Computed values

At the PBEsol level, CuBSSe in Cc, no. 9 shows a formation energy of -0.27 eV per atom.

According to r2SCAN+SOC, Ga2In2AsSb3 in R-3m, no. 166 has a volume of 24.7 Å³ per atom.

According to PBEsol, BaIn4Sb2 (barium indium antimonide) in C2/m, no. 12 (shear strain of +0.75% between the [001] and [010] directions) has a density of states within about 0.2 eV of the Fermi level of 0.307 states/eV per atom, an energy relative to the unstrained cell of 0.111 meV/atom and a shear stress of 0.164 GPa.

According to r2SCAN, intermetallic PuZn2 in Fd-3m, no. 227 has a net magnetic moment of 1.86 μB per atom.

At the PBEsol level, TiW2S2Se4 in P3m1, no. 156 (uniaxial strain ∥ [11-20]: -3.6%) shows a density of states within about 0.2 eV of the Fermi level of 0.188 states/eV per atom.

At the HSE06 level, CuGa4MnSe8 (copper gallium manganese selenide) in R3m, no. 160 (biaxially strained by +4.5% in the (0001) plane) shows a density of states within about 0.4 eV of the Fermi level of 0.150 states/eV per atom, a spin polarisation near the Fermi level of 85.52 %, a largest spin moment on one atom of 4.364 μB, an energy relative to the unstrained cell of 34.49 meV/atom and a mean in-plane stress, positive in tension of 5.304 GPa.

At the MACE-MPA-0 (machine-learned potential) level, W2NbSe6 (tungsten niobium selenide) in Cm, no. 8 (remark: doubtful: it includes the strain energy of another functional's geometry) shows a formation energy of -0.66 eV per atom.

According to PBEsol, In2AlAs3 (indium aluminum arsenide) in I4/mmm, no. 139 has a lowest optical phonon at the zone centre (negative if imaginary) of 27.91 cm⁻¹.

At the HSE03 level, CdSnBr6 (cadmium tin bromide) in P-3, no. 147 shows a calculated band gap of 1.37 eV.

According to HSE06+D3, C4H12Br4CuN2 in C2/c, no. 15 (pressurized to 3 GPa) has a longest distance from N to its first shell of neighbours of 1.031 Å and a change in volume of -13.73 %.

According to r2SCAN, CoRhAs2 (cobalt rhodium arsenide) in Pmn21, no. 31 has a density of 8.937 g/cm³, a mean distance to the nearest neighbour of 2.373 Å, a lattice constant a of 3.539 Å, a lattice constant b of 5.488 Å, a lattice constant c of 5.963 Å and a shortest distance from Rh to another atom of 2.357 Å.

At the HSE06 level, Bi2YS4I in C2/m shows a calculated band gap of 2.02 eV.

According to TASK, ScSF in Pmmn, no. 59 (remark: doubtful) has a hole mass (harmonic mean over directions) of 0.658 m_e.

According to PET-MAD-S 1.6+D3(BJ) (machine-learned potential), C2H6Mg in P21/c, no. 14 has a volume of 8.2 Å³ per atom.

According to HSE06, LuWN3 (lutetium tungsten nitride) in R3c, no. 161 has a calculated smallest direct gap of 2.692 eV.

According to PET-OMat-S (machine-learned potential), Mg5NbO6 (magnesium niobium oxide) in C2/m, no. 12 has a bulk modulus of 144 GPa.

At the PBEsol level, TiPt2TeSe5 in Cm, no. 8 shows a volume of 21.3 Å³ per atom.

According to r2SCAN+rVV10, CrPSe4 in C2/m, no. 12 has a net magnetic moment of 0.43 μB per atom.

At the rev-vdW-DF2 level, GeSb2SeTe3 in Pm, no. 6 shows a calculated smallest direct gap of 0.314 eV.

At the PBEsol level, PbHgSe2 (lead mercury selenide) in P4/mmm, no. 123 shows a volume of 25.5 Å³ per atom.

According to LDA, Cr2OSBr2 in Pmmn, no. 59 has a largest spin moment on one atom of 3.267 μB.

At the HISS level, Ni3Te4 in R-3m shows a calculated band gap of 0.00 eV.

According to EAM (force field), intermetallic TiPdNiAl in P-6m2, no. 187 (biaxially strained by -1% in the (10-10) plane) has an energy relative to the unstrained cell of 0.971 meV/atom and a mean in-plane stress, positive in tension of -0.986 GPa.

According to HSE12s, PdNiInSn in P4mm (-3.6% uniaxial strain along [001]) has a density of states within about 0.2 eV of the Fermi level of 0.261 states/eV per atom and a mean Fermi velocity of 9.484 10⁵ m/s.

According to PBEsol+D3, BAl3P3As in P3m1, no. 156 has a hole mass (harmonic mean over directions) of 0.339 m_e.

According to MACE-MPA-0 (machine-learned potential), Ti5IrGa2 in I4/mmm has a bulk modulus of 130 GPa.

According to r2SCAN, CuSc5Se6S2 in R3m, no. 160 (biaxially strained by -1% in the (0001) plane) has a calculated band gap of 1.15 eV.

According to LDA, intermetallic YCo5 in P6/mmm, no. 191 has a density of states within about 0.2 eV of the Fermi level of 1.727 states/eV per atom, a spin polarisation near the Fermi level of -65.23 % and a largest spin moment on one atom of 1.374 μB. Experiment gives it an ordered moment of 1.72 μB (CaCu5 type, for Co, 3g site, neutron diffraction).

At the r2SCAN level, intermetallic MgV3Fe8 in R3m, no. 160 (remark: doubtful) shows a formation energy of 0.06 eV per atom.

At the r2SCAN level, cubic BaTiO3 in Pm-3m (-1.6% biaxial strain in the (001) plane) shows a volume of 12.5 Å³ per atom. In experiments on unstrained BaTiO3 (Pm-3m), the volume is 13.14 Å³/atom (298 K, diffraction).

According to MACE-MPA-0 (machine-learned potential), Hf3Ta4TiSi4 (hafnium tantalum titanium silicide) in Amm2, no. 38 (biaxially strained by +1% in the (001) plane) has an energy relative to the unstrained cell of 3.306 meV/atom and a mean in-plane stress, positive in tension of 3.077 GPa.

At the LDA level, ScTaO4 in P21 (+1.5% shear strain between [100] and [010]) (remark: doubtful: the cell may not be fully relaxed) shows a mean electron effective mass of 2.00 electron masses.